Calculated properties

## MnFe2Ni (space group C2/m)
PET-OMat-S (machine-learned potential) results
remark: without LO-TO splitting
highest zone-center phonon frequency: 272 cm⁻¹

## GeTeO4 (space group Cmmm)
LDA (VWN) results
mean electron effective mass: 0.85 electron masses

## ordered Sn0.2Ge0.8Se0.4Te0.6 (space group Cm)
DFT-PBEsol results
volume: 25.2 Å³ per atom

## Al1 Bi1 Ga1 Sb1 (space group P3m1), -0.75% biaxial strain in the (0001) plane
DFT-PBE results
strain normal to the (0001) plane: 0.305 %

## Ca1 Mg4 Sc1 (space group P-6m2)
DFT-PBE results
density: 1.963 g/cm³
mean distance to the nearest neighbour: 3.128 Å
lattice constant a: 6.050 Å
lattice constant c: 9.725 Å
mean distance from the Sc site to its 16 nearest neighbours: 3.555 Å

## YB3O6 (space group Ibam), -2.4% biaxial strain in the (100) plane
r2SCAN+SOC results
mean electron effective mass: 0.89 electron masses

## chalcopyrite CuInSe2 (space group I-42d), +2.4% biaxial strain in the (100) plane
DFT (LDA) results
energy relative to the unstrained cell: 4.893 meV/atom
mean in-plane stress, positive in tension: 1.348 GPa

## As2 Pd2 Sr1 (space group I4/mmm)
DFT-PBE results
volume: 20.4 Å³ per atom

## Nb1 O6 Pb2 Ti1 (space group P4/mmm), +3.6% biaxial strain in the (110) plane, other dimensions held
DFT (LDA) results
calculated band gap: 0.00 eV

## Co3Fe (space group Pm-3m)
DFT-PBEsol results
bulk modulus: 227 GPa

## CuAu-ordered In0.5Ga0.5Sb, -3% biaxial strain in the (110) plane
HSEsol results
remark: doubtful: the step to a band edge, which was taken from another method's bands, may not hold here
calculated band gap: 0.00 eV
measured: unstrained In0.5Ga0.5Sb (alloy, F-43m): band gap = 0.43 eV

## In3PAs2 (space group P3m1)
GFN1-xTB (tight binding) results
shear modulus (Hill average): 15.94 GPa
Young's modulus (Hill average): 43.78 GPa
elastic constant C11: 81.60 GPa
elastic constant C12: 48.19 GPa
elastic constant C13: 41.67 GPa
elastic constant C33: 91.22 GPa

## ordered Cd0.75Mg0.25Te0.5Se0.5 (space group Pm)
DFT-PBEsol results
mean electron effective mass: 0.07 electron masses

## TiFePdSi2 (space group I-4m2)
PET-OMat-S (machine-learned potential) results
formation energy: -0.46 eV per atom

## wolframite-type ScTaO4 (space group P2/c), +0.8% biaxial strain in the (100) plane
PET-OMat-S (machine-learned potential) results
volume: 12.0 Å³ per atom

## ordered CoAuIn1.5Al1.5 (space group Pm), +2.4% biaxial strain in the (001) plane
DFT-PBE results
volume: 18.4 Å³ per atom

## B1 In1 N1 Sb1 (space group R3m), +1.5% uniaxial strain along [11-20]
PBE+D4 results
density of states within about 0.2 eV of the Fermi level: 0.123 states/eV per atom

## Pb1 S1 Se1 Sn1 (space group Amm2), -3% uniaxial strain along [100]
GLLB-SC results
hole mass (harmonic mean over directions): 0.177 m_e

## HfNbTi2O8 (space group Pmmm), -1% biaxial strain in the (001) plane
DFT (r2SCAN) results
lattice constant a: 3.020 Å
lattice constant b: 6.585 Å
lattice constant c: 6.712 Å
density: 6.161 g/cm³
mean distance to the nearest neighbour: 1.983 Å
shortest distance from O to its first shell of neighbours: 1.954 Å

## Pb2SSe (space group Fd-3m)
HSE06@PBE results
calculated band gap: 0.58 eV
measured: PbS0.5Se0.5 (alloy, Fm-3m): band gap = 0.33 eV (300 K)

## Nb3 O8 Zr1 (space group Pmm2)
DFT-PBE results
remark: doubtful
density of states within about 0.4 eV of the Fermi level: 0.748 states/eV per atom

## D022 TaAl3 (space group I4/mmm)
DFT (LDA) results
density of states within about 0.2 eV of the Fermi level: 0.148 states/eV per atom

## Al1 As1 Ga2 P2 (space group P3m1)
GFN1-xTB (tight binding) results
shear modulus (Hill average): 32.10 GPa
Young's modulus (Hill average): 81.77 GPa
elastic constant C11: 109.6 GPa
elastic constant C12: 41.84 GPa
elastic constant C13: 30.69 GPa
elastic constant C33: 116.8 GPa

## ScFe2 (space group Fd-3m)
vdW-DF-C09 results
calculated band gap: 0.00 eV